When CO2 (Pa-3) is measured, the volume is 14.82 Å³/atom (150 K, diffraction). monoclinic CO2 (#15) was studied in r2SCAN meta-GGA, where its volume equals 8 Å³/atom.